Computed values

BLYP run on Ta2PdSb3 (P-4m2) finished: volume = 22 Å³ per atom
DFT (PBEsol) run on KAlHfTiO6 (F-43m) finished: volume = 12 Å³ per atom
DFT (PBEsol) run on W2RuB2 (P4/mbm) finished: volume = 11 Å³ per atom
DFT (r2SCAN) run on Nb5Se4 (I4/m), +0.75% uniaxial strain along [100] finished: volume = 19 Å³ per atom
DFT (PBEsol) run on Fe4Pt6CoNi (P4/mmm) finished: volume = 13 Å³ per atom
DFT (r2SCAN) run on Ta2Cr (I4/mmm), +1% uniaxial strain along [110] finished: volume = 16 Å³ per atom
DFT (PBEsol) run on Al3GaBP5 (Cm), -2% uniaxial strain along [001] finished: volume = 18 Å³ per atom
DFT (PBEsol) run on SrCuSb2 (P4/nmm) finished: volume = 25 Å³ per atom
rMS-RPBEl run on Ga2AlN2P (P3m1), at 10 GPa finished: volume = 13 Å³ per atom
SevenNet-l3i5 (machine-learned potential) run on CsBH2F2 (P1) finished: volume = 19 Å³ per atom
DFT (r2SCAN) run on CsSrCaO6Br (R3) finished: volume = 16 Å³ per atom
vdW-DF-cx run on ScHf3C2Te2 (P3m1) finished: volume = 18 Å³ per atom
DFT (r2SCAN) run on okayamalite (Ca2B2SiO7), -2% uniaxial strain along [100] finished: volume = 10 Å³ per atom [experiment: unstrained Ca2B2SiO7 (P-421m): volume 10.19 Å³/atom (diffraction)]
HSE06+D3 run on C2H8Cl2N4S2Zn (P-1) finished: volume = 13 Å³ per atom
SevenNet-0 (machine-learned potential) run on NbW7 (P4/mmm), at 16 GPa finished: volume = 16 Å³ per atom
SCAN run on HfFeRhAl (F-43m) finished: volume = 14 Å³ per atom
BEEF-vdW run on ThCr2Si2-type SmCo2P2 finished: volume = 15 Å³ per atom
r2SCAN+D3(BJ) run on SO2 (Aea2) finished: volume = 17 Å³ per atom [experiment: volume 18.45 Å³/atom (143 K, diffraction)]
MACE-MPA-0 (machine-learned potential) run on 6H-SiC finished: volume = 11 Å³ per atom [experiment: volume 10.36 Å³/atom (6-layer polytype, diffraction)]
DFT (PBEsol) run on Rb2NaLaF6 (I4/m) finished: volume = 19 Å³ per atom
rev-vdW-DF2 run on Hf3SSe3Te2 (Cm), -0.8% biaxial strain in the (100) plane finished: volume = 26 Å³ per atom
DFT (PBEsol) run on Rb2K2ZnP2 (R-3m), +3.6% uniaxial strain along [1-100] finished: volume = 36 Å³ per atom
DFT (PBEsol) run on rock-salt CsCl finished: volume = 41 Å³ per atom [experiment: volume 43.24 Å³/atom (diffraction)]
DFT (PBEsol) run on FeGa6Ge2 (P-62m) finished: volume = 16 Å³ per atom
r2SCAN+rVV10 run on Fe4PtPdNi2 (Cmmm), at 5 GPa finished: volume = 12 Å³ per atom
DFT (r2SCAN) run on Cu2HgTiSeTe3 (Cm) finished: volume = 27 Å³ per atom
CHGNet 0.3.0 (machine-learned potential) run on TiMn4Al (F-43m) finished: volume = 12 Å³ per atom
MACE-MPA-0 (machine-learned potential) run on Cd4SnSiO8 (P2/m), at 3 GPa finished: volume = 12 Å³ per atom
PET-MAD-S 1.6 (machine-learned potential) run on Y3CuAg2Ga3 (P-62m) finished: volume = 20 Å³ per atom
DFT (r2SCAN) run on SnGeSi3 (Imm2) finished: volume = 23 Å³ per atom
SevenNet-l3i5 (machine-learned potential) run on Mn6Si (R-3m) finished: volume = 11 Å³ per atom
PBE+U run on CoBi2CrO6 (P-1) finished: volume = 12 Å³ per atom